Compound  Space group  System  Functional  Result  expt.
SrAg6In2  P4/mmm  -  r²SCAN  number of 4d electrons per silver atom in filled states 9.9; Ag 4d-band center vs. E_F (occupied states) -4.80 eV; number of 5s electrons per indium atom in filled states 1.4; In 5s-band center vs. E_F (occupied states) -5.88 eV; number of 5p electrons per indium atom in filled states 2.8; In 5p-band center vs. E_F (occupied states) -2.27 eV  -
Mg5Pd2AuIn2  P4/mbm  -  r²SCAN  CIELAB lightness 93; CIELAB a* (+ red, − green) -1; CIELAB b* 4; chroma in the CIE L*a*b* colour space 5  -
Ta2AlC MAX phase  -  -  r²SCAN  bulk elastic modulus 208 GPa  bulk modulus = 251 GPa (by compression in a diamond-anvil cell)
Mg2Rh  I4/mmm  -  r²SCAN  CIELAB lightness 80; CIELAB a* (+ red, − green) -1; CIELAB b* 16; chroma in the CIE L*a*b* colour space 16  -
K2MnP2S7  P-1  -  r2SCAN+rVV10  mean Bader effective charge Q_B of K 0.85 e; mean Bader effective charge Q_B of Mn 1.34 e; mean Bader effective charge Q_B of P 1.55 e; mean Bader effective charge Q_B of S -0.88 e  -
TlAgMnBr5  C2/c  -  HSE06  computed energy gap for one spin direction 3.95 eV  -
C13H10BrF3N2O2  P-1  -  r2SCAN+rVV10  average electron effective mass 6.50 m_e  -
Ag2Au8Sb  P4/mmm  recoil-free γ-ray resonance absorption by antimony-121  r²SCAN  chemical isomer shift of antimony with respect to InSb -2.06 mm/s; Sb quadrupole interaction eQV_zz -1.52 mm/s; Sb-site V_zz 3.46 ×10²¹ V/m²; EFG asymmetry parameter η at the Sb site 0.00  -
Tl3UGe2Se6  C2/m  -  r2SCAN+rVV10  magnitude of the U spin magnetic moment with spin-orbit coupling 1.24 μ_B  -
wurtz-stannite AgCd2GaSe4  -  -  r2SCAN+rVV10  shear modulus μ 15.3 GPa; Young's modulus (Y) 42.1 GPa; ν 0.38; calculated density 5.64 g/cc; modulus of hydrostatic compression 56.3 GPa; A^U 0.24  AgCd2GaSe4 (orthorhombic wurtzite superstructure): density = 5.763 g/cm³ (calculated from lattice parameters)
YCd2SbO6  R3  -  HSE06  computed electronic band gap 3.5 eV  -
Rh6Zn5Sn  Cmmm  -  r²SCAN  formation energy per atom -0.5 eV atom⁻¹  -
SrMg2Au4Al  R-3m  -  r²SCAN  EFG asymmetry parameter η at the Al site 0.00; Al NQCC (absolute value) 1.85 MHz; frequency of the uppermost Al NQR line 0.554 MHz  -
CsTlCdBr4  P21/m  -  r2SCAN+rVV10 shifted to the HSE06 gap  refractive index n_b at 589 nm 1.94; refractive index at 589 nm for light polarized almost perpendicular to the bc plane 1.96; refractive index (589 nm, 4° from c) 2.01  -
PrNpO2I2  P4mm  -  r2SCAN+rVV10  splitting between the top valence band and the next same-spin band 0.00 eV  -
ScPtAlSi  Cmc21  -  r²SCAN  real relative permittivity (n² − k²) at 633 nm 4.9; dielectric loss factor ε″ at 633 nm wavelength 22  -